Simulation summary

We ran DFT-PBE on PdSn4 (Ccce) and found that its volume is 25 Å³ per atom. When PdSn4 (Ccce) is measured, the volume is 23.55 Å³/atom (diffraction).
We ran PBEsol+U on VTaO$_5$ (P2$_1$/m, #11) and found that its volume is 13 Å³ per atom. In experiments on VTaO5 (Pnma), the volume is 16.19 Å³/atom (diffraction).